First-principles data

crystal; symmetry; system; measured; functional; remark; result
ferroelectric lithium metatantalate; R3c; +2.4% biaxial strain in the (11-20) plane, other dimensions held; -; vdW-DF-cx; -; electron effective mass 0.81 m0
Ga3AlP4; P3m1; -1% uniaxial strain along [0001]; -; GW (G0W0 from PBEsol); -; theoretical energy band gap 2.1 eV
cubic zirconium mononitride; F-43m; -; ZrN (Fm-3m): volume 11.99 Å³/atom (diffraction); GGA-PBEsol; -; V/N 15 Å³/atom
hexagonal MoSSe; P63mc; -; MoSSe (P3m1): highest zone-centre phonon 442 cm⁻¹ (film, 1 layer, 10 K, Raman); PET-OMat-S+D3(BJ) (machine-learned potential); without LO-TO splitting; highest Γ-point phonon frequency 438 cm-1
orthorhombic Ag3Cl2Br; Immm; -; -; GGA-PBE; -; "cell length a 4.021 Å; lattice parameter b 5.699 Å; lattice parameter c 12.04 Å; density ρ 5.713 g/cm^3; mean nearest-neighbour distance 2.800 Å"
trigonal Na3LiS4; P-3m1; +2.4% biaxial strain in the (0001) plane, other dimensions held; -; LDA; -; "strain energy per atom 6.245 meV per atom; mean biaxial stress (tension positive) 2.078 GPa"
cubic PbSrHfZrO6; F-43m; -; -; GGA-PBEsol; -; V/N 14 Å³/atom
cubic sodium hexafluoroarsenate(V); Fm-3m; -; -; GGA-PBEsol; -; electron effective mass 0.94 m0